compound & space group & system & experiment & functional & remark & result \\
\hline
ScGe$_{2}$SbTe$_{5}$ & No. 156 & +1.5% biaxial strain parallel to (0001) & - & DFT-r2SCAN & - & hole mass (harmonic mean over directions) 0.091 m_e \\
SnGeSeTe & - & nanosheet, +1% uniaxial strain along the shortest lattice vector & - & rev-vdW-DF2 & - & transverse strain in the plane -0.800 % \\
Nb$_{5}$Cu$_{4}$Si$_{4}$ & No. 87 & - & - & DFT-r2SCAN & - & density of states within about 0.4 eV of the Fermi level 0.316 states/eV per atom \\
Ta2CS & Amm2 & +2.4% biaxial strain in the (001) plane & - & DFT-PBEsol & - & volume 14.5 Å³/atom \\
D019 V3Sn & P63/mmc & - & - & PW91 & - & density of states within about 0.2 eV of the Fermi level 1.318 states/eV per atom \\
Mg2SiO4 & I-42d & - & Mg2SiO4 (Pnma): volume = 10.37 Å³/atom (diffraction) & DFT-PBE & - & volume 11.6 Å³/atom \\
ordered WS$_{1.5}$Se$_{0.5}$ & - & nanosheet, +3% in-plane biaxial strain & - & DFT-PBE & doubtful & ionization potential 5.22 eV \\
MoS2 & - & sheet, -2.4% biaxial strain in its plane & - & DFT-PBE & - & ionization potential 5.87 eV \\
SnSiSSe$_{3}$ & - & nanosheet, -1.2% in-plane biaxial strain & - & MACE-MPA-0 (machine-learned potential) & - & energy relative to the unstrained cell 3.624 meV/atom; mean in-plane stress, positive in tension -1.309 N/m \\
Sb$_{3}$GaAs$_{4}$ & No. 156 & at 2 gigapascals & - & optB88-vdW & - & computed band gap 0.00 eV \\
SrMnO3 & Pm-3m & - & SrMnO3 (P63/mmc): volume = 11.64 Å³/atom (diffraction) & r2SCAN+rVV10 & - & volume 10.9 Å³/atom \\
Sr$_{2}$TiRuO$_{6}$ & No. 87 & - & - & optB86b-vdW & - & density of states within about 0.2 eV of the Fermi level 0.560 states/eV per atom \\
Zr$_{2}$WMo$_{3}$N$_{6}$ & No. 156 & - & - & DFT-r2SCAN & - & lattice constant a 2.920 Å; lattice constant c 17.43 Å; density 9.529 g/cm³; mean distance to the nearest neighbour 2.195 Å; shortest distance from N to its first shell of neighbours 2.167 Å; longest distance from N to its first shell of neighbours 2.328 Å \\
Fe$_{2}$CoNi & No. 123 & - & - & DFT-PBEsol & - & density of states at the Fermi level 1.261 states/eV per atom; mean Fermi velocity 2.262 10⁵ m/s; spin polarisation near the Fermi level -77.75 %; largest spin moment on one atom 2.721 μB \\
ordered Cd$_{0.5}$Zn$_{0.5}$Se & No. 26 & - & - & PET-MAD-S 1.6 (machine-learned potential) & - & lowest optical phonon at the zone centre (negative if imaginary) 39.93 cm⁻¹ \\
tin cobalt tantalum oxide (Sn2CoTaO6) & No. 225 & - & - & DFT-PBEsol & - & density 8.206 g/cm³; mean distance to the nearest neighbour 2.069 Å; lattice constant a 7.742 Å; mean distance from the Co site to its 6 nearest neighbours 1.890 Å \\